With PET-MAD-S 1.6 (machine-learned potential), we obtain for Al4NP3 [R3m, #160] (lattice parameters set to Ga4NP3 values) a Voigt–Reuss–Hill shear modulus of 50.58 GPa, a Young's modulus (Voigt–Reuss–Hill average) of 128.9 GPa, a C11 of 155.5 GPa, a C12 of 68.56 GPa, a C13 of 47.93 GPa and a C33 of 220.2 GPa.
Calculations on GeO4Si [Cmmm, #65] (under biaxial strain of +1.6% in the (001) plane) with DFT (PBE) yield a lowest q = 0 optical phonon frequency ν_opt (minus sign if imaginary) of 187.5 cm⁻¹.
With PBEsol+D3(BJ), we obtain for Ga2SeTe [P-6m2, #187] a Voigt–Reuss–Hill shear modulus of 22.19 GPa, a Young's modulus (Voigt–Reuss–Hill average) of 55.53 GPa, a C11 of 88.67 GPa, a C12 of 25.19 GPa and a C13 of 15.97 GPa.
Experimentally, MnCo2Si (Fm-3m) at ambient pressure has a saturation moment per atom of 1.225 μB. Calculations on Heusler MnCo2Si [Fm-3m] (at 7.5 GPa) with r2SCAN meta-GGA yield a net spin moment of 1.25 μ_B/atom.
With r2SCAN meta-GGA, we obtain for Ti6AlSiC4 [P-6m2] an atomic volume of 12.3 Å³/atom.
With MS2, we obtain for NbO6Pb2Sc [Amm2, #38] (under biaxial strain of -0.5% in the (001) plane) a reciprocal of the direction-averaged inverse hole effective mass of 0.569 m_e, an E_strain of 0.668 meV per atom and an average in-plane normal stress (+ tensile, − compressive) of -1.287 GPa.
With r2SCAN meta-GGA, we obtain for HfO9Sr3TiZr [Amm2, #38] (under biaxial strain of -0.75% in the (100) plane) a largest Ti–ligand distance in the first coordination shell of 2.041 Å and a strain along the (100) plane normal of 0.432 %.
With rev-vdW-DF2, we obtain for HfSSe [P3m1] an atomic volume of 23.6 Å³/atom.
Calculations on chalcopyrite As2MgSn with WC yield an elastic Debye temperature θ_D of 240.3 K.
With DFT-LDA, we obtain for GeNi2 [P63/mmc, #194] (lattice parameters set to Pd2Ge values) an average DOS within approximately ±0.2 eV of the Fermi level of 0.943 states/eV per atom and a largest atomic spin magnetic moment of 0.000 μB.
Calculations on YAlO3 [R32] with HSE06 hybrid DFT yield a theoretical direct gap E_g,dir of 5.888 eV.
Calculations on Ga6HfNb [C2/m, #12] (lattice parameters set to NbVGa6 values) with DFT (PBEsol) yield an average DOS within approximately ±0.2 eV of the Fermi level of 0.213 states/eV per atom.